Nb2PtPd9 (P4/mmm), neutral Pt-on-Pd antisite (site 3 of 4), 24-atom cell, from the pure elements by rMS-RPBEl (remark: doubtful: it includes the strain energy of another functional's geometry) -> defect formation enthalpy ΔHf -0.37 eV
Al4InSc3N8 (Cm), V_Sc^× defect (site 1 of 3), 32-atom cell by DFT-HSE06 -> calculated largest gap near EF 2.566 eV, calculated E_gap (HOMO-LUMO) 0.000 eV
GeAl2O4 (Ama2) by DFT-HSE06 -> cell parameter a 8.119 Å, b lattice parameter 9.604 Å, c lattice constant 4.971 Å
InPt3 (P6_3/mmc), Pt_In^× defect, 24-atom cell, In-rich by DFT-PBEsol -> defect formation enthalpy ΔHf 2.39 eV
Ga2Al3As5 (C2), neutral Al vacancy (site 1 of 2), 40-atom cell, from the pure elements by DFT-HSE06 (remark: doubtful: it includes the strain energy of another functional's geometry) -> defect formation enthalpy ΔHf 4.68 eV
zircon-type CrNdO4 by SOGGA -> DOS near EF (about ±0.4 eV) 1.269 states/eV per atom, spin polarisation in the vicinity of the Fermi level 98.02 %, largest on-site spin moment 2.876 μB; vs measured: ordered moment = 0.66 μB (for Cr, at 2 K, by neutron diffraction, on a powder)
In4HgAs4Se (R3m), (11-20)-oriented surface, 4.3 Å film by DFT-r2SCAN -> mean NN distance 2.568 Å, slab thickness d between the centres of the outermost atoms 3.011 Å, minimum interatomic distance 2.500 Å
Au2YMg2 (I4/mmm), Ag_Au defect, 1 in 10 by MS0 -> DOS near EF (about ±0.4 eV) 0.505 states/eV per atom
PtCoW (Imm2), (110)-oriented surface, 10.9 Å film by DFT (LDA) -> workfunction 5.44 eV
MnFeGa (I4mm) by DFT-r2SCAN (remark: doubtful: it relaxed to a cell whose proportions differ from the given one's by over 8%) -> net magnetization 2.12 μB per atom
In5NAs4 (Imm2) by BEEF-vdW -> DOS near EF (about ±0.4 eV) 0.057 states/eV per atom
PdBa3O4 (I4/mmm) by DFT-r2SCAN -> average volume per atom 18.1 Å3/atom
Sc6In2O (Fm-3m), (111) surface, 15.4 Å film by r²SCAN+D3(BJ) -> DOS near EF (about ±0.2 eV) 1.200 states/eV per atom
NiPdFe2 (I4/mmm), (100)-oriented surface, 7.2 Å film by DFT-HSE06 (remark: doubtful: the cells may be in different spin or electronic states, so their differences needn't come from the stated change) -> net magnetization 1.89 μB per atom
Ti4CSb2 (I4/mmm), (001)-oriented surface, 21.0 Å film by DFT-r2SCAN -> surface formation energy 0.69 J m⁻²
Al3CrLa2 (P6_3/mmc) by WC -> DOS near EF (about ±0.4 eV) 0.739 states/eV per atom, spin polarisation in the vicinity of the Fermi level 2.39 %, largest on-site spin moment 3.596 μB
In2Sn2BiSb (P-4m2) by DFT (LDA) (remark: doubtful: it includes the strain energy of another functional's geometry) -> alloy formation enthalpy from the F-43m parent compounds InSnBi and InSnSb -1.021 meV atom⁻¹
6H-Ta2Ba4O9 (P6_3/m), Br_O defect (4-fold site), 1 in 18 by DFT-HSE06 (remark: doubtful: differences from other cells or methods may come from unequal k-meshes, smearings or other settings) -> largest on-site spin moment 0.296 μB
Cu2V3 (I4/mmm), Pd_Cu defect, 1 in 10 by r²SCAN+rVV10 -> DOS near EF (about ±0.4 eV) 0.744 states/eV per atom
ZnHgCd2Se4 (Amm2), V_Hg^× defect, 32-atom cell by DFT-r2SCAN -> average nearest-neighbor outward relaxation at the defect site -0.262 Å, maximum host-atom displacement 0.367 Å
CuPt3Y2 (P6_3/mmc) by DFT-HSE06 -> DOS near EF (about ±0.4 eV) 0.325 states/eV per atom
AlZnCa4 (P4/mmm) by MACE-MPA-0 (machine-learned potential) -> second-order elastic constant C44 20.50 GPa, Poisson's ratio νH in the Hill approximation 0.205, aggregate compressional wave velocity VP 4.539 km/s, polycrystalline transverse sound velocity 2.764 km/s, Debye temperature derived from elastic moduli 290.5 K
TlCaTeI (R3m), V_Ca^× defect, 28-atom cell, from the pure elements by SevenNet-l3i5 (machine-learned potential) (remark: doubtful: it includes the strain energy of another functional's geometry) -> defect formation enthalpy ΔHf 3.86 eV
ZnLiLa2Cd8 (Pmm2) by DFT-PBEsol -> DOS near EF (about ±0.4 eV) 0.498 states/eV per atom
Zn3AsBr2I (Pm), I_Br^× defect (2-fold site), 28-atom cell, from the pure elements by DFT (LDA) (remark: doubtful: it includes the strain energy of another functional's geometry) -> defect formation enthalpy ΔHf 0.32 eV
Au2Yb (I4/mmm), (110)-oriented surface, 5.2 Å film by r²SCAN+D4 -> workfunction 3.32 eV
Mg2LaSnGe (I4mm) by DFT-HSE06 (remark: doubtful: it includes the strain energy of another functional's geometry) -> formation energy -0.57 eV/atom
Sr2Ti2AsSbOF2 (I4mm), (100) surface, 8.1 Å film by DFT-PBEsol -> ionization potential 2.60 eV
AgLiBi2Ba2S2Se4 (Amm2) by DFT-PBEsol -> harmonic mean of the directional hole effective masses 0.362 mₑ, alloy formation enthalpy from the Cmcm parent compounds BaBiLiSSe2 and BaBiAgSSe2 -1.211 meV atom⁻¹
Mo3NbSe8 (P-6m2), V_Mo^× defect (site 1 of 2), 36-atom cell, from the pure elements by r²SCAN+D3(BJ) -> defect formation enthalpy ΔHf 5.76 eV
IrBa4S6 (R-3c) by MACE-MPA-0 (machine-learned potential) -> average volume per atom 28.0 Å3/atom
hR24-WB3 (R-3m), (10-10)-oriented surface, 7.5 Å film by mBEEF -> DOS near EF (about ±0.2 eV) 0.290 states/eV per atom